DFT results

Compound & Space group & Case & Theory & Remark & Result & observed \\
\hline
CsEuSi$_4$ & Pmmm, No. 47 & In substituting for Si (InSi) (8-fold site), sublattice concentration 1/16 & DFT-PBEsol & - & lattice constant a 3.929 Å; lattice constant b 4.245 Å; lattice constant c 9.687 Å; mean distance from the doped site to its 2 nearest neighbours 2.616 Å; change in volume per atom 1.998 % & - \\
zinc-blende GaP & - & Ge substituting for P (GeP), sublattice concentration 1/16 & DFT-PBEsol & - & calculated widest gap near the Fermi level 1.264 eV; calculated gap between filled and empty levels 0.000 eV & undoped GaP (zincblende, F-43m): band gap = 2.25 eV (300 K) \\
ordered Al$_{0.75}$Ga$_{0.25}$P & P-43m, No. 215 & neutral vacancy on the P sublattice (VP), supercell size: 32 atoms, reference: pure elements & DFT-PBE & - & formation energy 4.1 eV & - \\
ordered GeS$_{0.5}$Se$_{0.5}$ & - & neutral vacancy on the S sublattice (VS) in a sheet, 32-atom supercell & DFT (LDA) & doubtful & electron affinity 3.9 eV & - \\
TiPdNi$_2$Si$_4$ & Pm, No. 6 & Al substituting for Si (AlSi) (site 3 of 4), 25% Al substitution & LAK & - & density of states within about 0.4 eV of the Fermi level 0.554 states/eV per atom & - \\
keatite (SiO$_2$) & - & - & non-SCC DFTB (tight binding) & - & volume 13 Å³ per atom & volume = 13.34 Å³/atom (diffraction) \\
hexagonal close-packed Rh(0001) surface & - & 4.4 Å slab & DFT-PBE & - & mean distance to the nearest neighbour 2.642 Å; distance between the film's outermost nuclei 2.123 Å; shortest distance between two atoms 2.642 Å & - \\
MoVS$_2$Se$_2$ & P3m1, No. 156 & - & WC & - & density of states within about 0.4 eV of the Fermi level 0.313 states/eV per atom; spin polarisation near the Fermi level -19.71 %; largest spin moment on one atom 0.655 μB & - \\